DFT results

| compound | symmetry | case | functional | remark | result | observed |
|---|---|---|---|---|---|---|
| CsAsO3 | R-3, no. 148 | (0001)-oriented surface | HSE06, with the vacuum from r2SCAN+rVV10 | - | ionisation energy by HSE06 3.92 eV; electron affinity by HSE06 -0.41 eV | - |
| Si: the Si(001) surface with 2 B, 1 Si and 3 H added, structure d45624 | - | - | Our DFT code (PBEsol) | - | energy from the start -0.84 eV | - |
| Pr4O4Se3 | Amm2, no. 38 | - | HSE | 4f levels left out | computed least direct gap 2.30 eV | band gap = 1.9 eV (powder, diffuse reflectance) |
| M'-TmTaO4 | - | (010)-oriented surface | learned potential, on a structure that it relaxed and DFT didn't | - | adsorption energy of OH by a learned potential, on a structure that it relaxed and DFT didn't 2.1 eV | - |
| BaIr2Al2 | P4/nmm | (001) surface, another cut | GGA-PBE | - | surface energy 1.01 J/m2 | - |
| Hf2PbB | P63/mmc, no. 194 | - | r²SCAN | - | formation energy -0.57 eV/atom | - |
| Nd4CdS5F4 | P4/nmm, no. 129 | - | r²SCAN | - | formation energy -2.97 eV/atom | - |
| Na2MoO4 | C2/c, no. 15 | - | r²SCAN | - | magnetic moment 0.00 μB/atom | - |
| crystal of Cu2O with sodium doping of 10^18 per cm³, thermally annealed at 400 °C following 1100 °C growth at anion share 1 under hydrogen at 10^0 bar | - | - | VASP (PBEsol) | hydrogen from H2 or its compound with the anion, whichever gives it the lower chemical potential | acceptor level 0.145 eV | - |
| Tm3Ni2In4 | P-62m, no. 189 | - | r²SCAN | - | formation energy -0.47 eV/atom | - |
| calcium in Al16Ga20N36 | - | - | HSE06 with charge correction, and PBE+U band edges corrected to HSE06 | - | level above the valence edge 1.006 eV | - |
| MgHg2 | I4/mmm, no. 139 | (110)-oriented surface | GGA-PBE | - | surface energy 0.26 J/m2 | - |
| Br\|Ge3\|CN at −1.1% strain with 19×10¹² electrons per cm² | - | - | Quantum ESPRESSO (PBE, charged gate) | - | Stark shift of the gap 2 meV; capacitance-equivalent thickness 1.37 nm | - |
| Hg–S pair in GaN | - | - | HSE06 multiphonon capture (equal parabolas, linear coupling) plus radiative capture | - | log10 of the hole capture coefficient -7.96 cm³/s | - |
| KLi2Sb | P63/mmc, no. 194 | - | HSE | - | computed band gap 1.10 eV | - |
| scheelite-type CaMoO4 | I41/a | - | r2SCAN+rVV10 | - | formation energy -2.79 eV/atom | formation enthalpy = -1541.4 kJ/mol (single crystal, 298 K) |
| Cs2Pt4CdZn | Pmma | (100) surface, another cut | GGA-PBE | - | surface energy 0.44 J/m2 | - |
| PtTe | R-3m, no. 166 | (0001)-oriented surface | r2SCAN+rVV10 | - | work function 4.48 eV | - |
| SrHf(BO3)2 | R-3, no. 148 | - | r2SCAN+rVV10 | - | density 5.31 g/cm³; energy above competing phases 2 meV/atom; cohesive energy 7.07 eV/atom | - |
| WO2F2 | Fmm2, no. 42 | - | HSE06+D3 | - | magnetic moment 0.00 μB/atom | - |
| defect chalcopyrite ZnGa2Se4 | - | - | HSE06+D3 | - | formation energy -0.77 eV/atom | - |
| SrCdGeS4 | Ama2 | - | r²SCAN | - | density 3.83 g/cm³; energy above competing phases -30 meV/atom; cohesive energy 3.82 eV/atom | density = 3.908 g/cm³ (orthorhombic, X-ray density) |
| Ag4IBr3 | Pm-3m, no. 221 | - | r2SCAN+rVV10 | - | magnetic moment 0.00 μB/atom | - |
| Sr2CaTeO6 | P21/c, no. 14 | - | r²SCAN | - | formation energy -2.62 eV/atom | - |